DFT results

When Rb2TlTaSe4 (I-42m) is calculated with PBEsol (remark: without LO-TO splitting), the highest zone-center phonon frequency is 271 cm-1.

When orthorhombic NiRuMo$_{2}$ (Cmmm, #65) is calculated with PBEsol, the density of states within about 0.2 eV of the Fermi level is 0.737 states/eV per atom, the mean Fermi velocity is 4.289 10⁵ m/s, the shear modulus (Hill average) is 124.7 GPa, the Young's modulus (Hill average) is 326.1 GPa, the Drude plasma energy (mean over directions) is 6.373 eV and the resistivity times mean free path, ρλ (mean over directions) is 7.266 10⁻¹⁶ Ω m².

When rhombohedral Al$_{4}$Cu (R$\bar{3}$m, #166) (at the lattice parameters of AgAl$_{4}$) is calculated with PBEsol, the resistivity from phonons at 300 K (in the basal plane) is 7.204 μΩ cm, the resistivity from phonons at 300 K (along c) is 8.934 μΩ cm, the electron-phonon coupling constant λ is 0.579 and the electrons' mean free path at 300 K is 10.71 nm.

We ran r²SCAN+D3(BJ)-ATM on 2H-ScCuO2 (P63/mmc) (-2% uniaxial strain along [1-100]) and found that its lowest optical phonon at the zone centre (negative if imaginary) is 50.95 cm⁻¹, its mean electronic relative permittivity is 5.553 and its long-wavelength refractive index (mean over directions) is 2.357.

When CuAl (Cmme) (on the lattice of AgAl) is calculated with r²SCAN+SOC (remark: doubtful), the density of states within about 0.2 eV of the Fermi level is 0.312 states/eV per atom.

We ran r2SCAN on monoclinic Ga$_{2}$Al$_{3}$NPAs$_{3}$ (Cm, #8) and found that its mean distance from Ga to its nearest neighbour is 2.076 Å and its mean distance from Al to its nearest neighbour is 2.200 Å.

When tetragonal Ba$_{4}$Ge$_{3}$O$_{10}$ (I4/mmm, #139) (ε = +1.5% along [110], all other strain components zero) is calculated with rigid-ion Morse (force field), the lowest optical phonon at the zone centre (negative if imaginary) is 61.85 cm⁻¹.

We ran r2SCAN on rhombohedral Sc$_{3}$LuO$_{6}$ (R3, #146) (remark: without LO-TO splitting) and found that its highest zone-center phonon frequency is 644 cm-1.

When orthorhombic PtCs$_{2}$Cl$_{2}$Br$_{2}$ (Pmm2, #25) is calculated with SevenNet-0 (machine-learned potential), the volume is 41.7 Å³/atom.

We ran PBEsol on tetragonal GaNi$_{2}$Cd (P4/mmm, #123) and found that its formation energy is -0.24 eV/atom.

When hexagonal PdLaSi (P$\bar{6}$m2, #187) is calculated with LDA (VWN), the density of states within about 0.2 eV of the Fermi level is 0.784 states/eV per atom and the mean Fermi velocity is 3.666 10⁵ m/s.

We ran HSE03 on τ-manganese aluminum (-1.6% biaxial strain parallel to (110)) (remark: doubtful; without LO-TO splitting) and found that its highest zone-center phonon frequency is 278 cm-1.

When rhombohedral YLi$_{2}$RbCl$_{6}$ (R$\bar{3}$, #148) (under +5.4% shear between [0001] and [1$\bar{1}$00]) is calculated with HSE06, the lowest optical phonon at the zone centre (negative if imaginary) is 36.14 cm⁻¹.

When rhombohedral InY$_{3}$O$_{6}$ (R3, #146) is calculated with MACE-MPA-0 (machine-learned potential), the volume is 14.6 Å³/atom.

When Pb5C4Ge (Cm) is calculated with WC, the calculated band gap is 0.00 eV.

When tetragonal AgRuScY (P4mm, #99) is calculated with LDA, the volume is 18.6 Å³/atom.

When C40 tantalum digermanide (at 15 GPa) is calculated with PBEsol, the volume is 14.6 Å³/atom. In the lab, TaGe2 (P6222) at ambient pressure shows a volume of 15.79 Å³/atom (diffraction).

When monoclinic AgMgSeSO$_{6}$ (Cm, #8) is calculated with rMS-RPBEl, the formation energy is -1.02 eV/atom.

We ran HSE06 on V2Al3 (C2/m) (+2% uniaxial strain along [001]) (remark: without LO-TO splitting) and found that its highest zone-center phonon frequency is 371 cm-1.

When GaAlB2As4 (Pm) is calculated with r2SCAN, the hole mass (harmonic mean over directions) is 0.202 m_e and the highest zone-centre vibration of the computed cell is 642.1 cm⁻¹.

When tetragonal Y$_{4}$CNO$_{2}$ (I4/mmm, #139) (at the lattice parameters of Sc$_{4}$CNO$_{2}$) is calculated with r2SCAN, the density of states within about 0.2 eV of the Fermi level is 0.164 states/eV per atom.

When tetragonal Ga$_{2}$AuBaSi (I4mm, #107) is calculated with PET-OMat-S (machine-learned potential), the shear modulus (Hill average) is 30.48 GPa, the Young's modulus (Hill average) is 77.03 GPa, the elastic constant C11 is 80.08 GPa, the elastic constant C12 is 40.22 GPa, the elastic constant C13 is 38.87 GPa and the elastic constant C33 is 93.98 GPa.

When cubic PtNi$_{3}$N (Pm$\bar{3}$m, #221) is calculated with TPSS, the volume is 10.8 Å³/atom.

When rhombohedral Zn$_{3}$CdMgTe$_{5}$ (R3m, #160) is calculated with PBEsol, the volume is 30.2 Å³/atom.